DFT results

Q: What does r²SCAN give for ordered Si2.5Ge0.5C2 [Imm2] (+1% uniaxial strain along [100])?
A: The volume per atom is 12.0 Å³/atom.

Q: What does r²SCAN give for MnP-type MoAs [Pnma]?
A: The volume per atom is 16.3 Å³/atom.

Task: estimate the r2SCAN+D3(BJ) result for 1T-TiSe2 (-0.75% uniaxial strain along [11-20]).
Answer: volume per atom 21.7 Å³/atom
In the lab, unstrained TiSe2 (P-3m1) shows a volume of 21.60 Å³/atom (diffraction).

Task: estimate the r²SCAN result for La2GdAg [I4/mmm].
Answer: volume per atom 31.2 Å³/atom

Q: What does r²SCAN give for InCuO [P21/m] (at 4.5 GPa)?
A: The volume per atom is 15.7 Å³/atom.

Q: What does MACE-MPA-0 (machine-learned potential) give for Ru12AlSi3 [P4/mmm]?
A: The volume per atom is 13.7 Å³/atom.

Task: estimate the PBEsol result for Sc3Au2Zn2In2 [Cm].
Answer: volume per atom 18.8 Å³/atom

Q: What does PBEsol give for AuTaBr6 [R-3]?
A: The volume per atom is 27.5 Å³/atom.

Task: estimate the MACE-MPA-0 (machine-learned potential) result for Y6Al2O [Fm-3m].
Answer: volume per atom 24.8 Å³/atom

Q: What does PBEsol give for La2OsFeSi4 [Amm2]?
A: The volume per atom is 18.2 Å³/atom.

Q: What does PBEsol give for WC2 [R-3m]?
A: The volume per atom is 8.4 Å³/atom.

Q: What does PET-OMat-S (machine-learned potential) give for Rb3VSeTe3 [R3m]?
A: The volume per atom is 42.5 Å³/atom.

Task: estimate the PBEsol result for NaAlSi [P4/nmm].
Answer: volume per atom 20.5 Å³/atom
Experimentally, NaAlSi (P4/nmm) has a volume of 21.03 Å³/atom (diffraction).

Q: What does r²SCAN give for Fe5Co6In [Immm]?
A: The volume per atom is 12.0 Å³/atom.

Task: estimate the r²SCAN result for KBa2O6Cl [R-3m].
Answer: volume per atom 14.1 Å³/atom

Task: estimate the SCAN+rVV10 result for GeSSe [P63mc].
Answer: volume per atom 21.4 Å³/atom

Q: What does HSE12s give for FePt2 [I41/amd] (spins ferromagnetic)?
A: The volume per atom is 14.8 Å³/atom.

Task: estimate the r2SCAN+rVV10 result for CHN5O3 [Cc] (-1.6% uniaxial strain along [001]).
Answer: volume per atom 10.5 Å³/atom
In experiments on unstrained CHN5O3 (Cc), the volume is 11.22 Å³/atom (173 K, diffraction).

Task: estimate the MS0 result for wurtzite MgTe [P63mc].
Answer: volume per atom 34.0 Å³/atom
Experimentally, it has a volume of 33.00 Å³/atom (diffraction).

Q: What does rev-vdW-DF2 give for Te3Se4 [C2/m]?
A: The volume per atom is 29.8 Å³/atom.

Task: estimate the PBEsol result for Hf3Si2N [P-3m1].
Answer: volume per atom 15.8 Å³/atom

Task: estimate the PET-OMat-S (machine-learned potential) result for MoNb5Co4Ni2 [Imm2].
Answer: volume per atom 14.3 Å³/atom

Q: What does PET-OMat-S (machine-learned potential) give for Zr5CrN6 [C2/m] (remark: not the ground state)?
A: The volume per atom is 11.7 Å³/atom.

Q: What does HSE06 give for LaYSbBi [R3m] (+2% uniaxial strain along [11-20])?
A: The volume per atom is 33.3 Å³/atom.

Q: What does MACE-MPA-0+D3(BJ) (machine-learned potential) give for C5H11NO2 [P21/c] (at 6 GPa)?
A: The volume per atom is 7.2 Å³/atom.
When C5H11NO2 (P21/c) at ambient pressure is measured, the volume is 8.79 Å³/atom (100 K, diffraction).

Q: What does PET-OMat-S (machine-learned potential) give for Hf3PdCoPtAl3 [P-6]?
A: The volume per atom is 16.9 Å³/atom.

Q: What does PBEsol give for Cu2SiSe2S [Cmc21]?
A: The volume per atom is 19.1 Å³/atom.

Q: What does r²SCAN give for Zn3STe2 [P3m1]?
A: The volume per atom is 25.5 Å³/atom.

Task: estimate the HSE06 result for BaSrLa2N2O2 [R3m] (R3m order with 20% unlike pairs).
Answer: volume per atom 18.9 Å³/atom

Task: estimate the PBEsol result for Ca2Cd4Zn3Ga [P-4m2].
Answer: volume per atom 21.5 Å³/atom

Task: estimate the MACE-MPA-0 (machine-learned potential) result for Bi2InO4F [C2/m] (-1.6% biaxial strain in the (001) plane).
Answer: volume per atom 14.2 Å³/atom

Q: What does LDA give for ordered SnSSe0.75Te0.25 [P3m1]?
A: The volume per atom is 23.7 Å³/atom.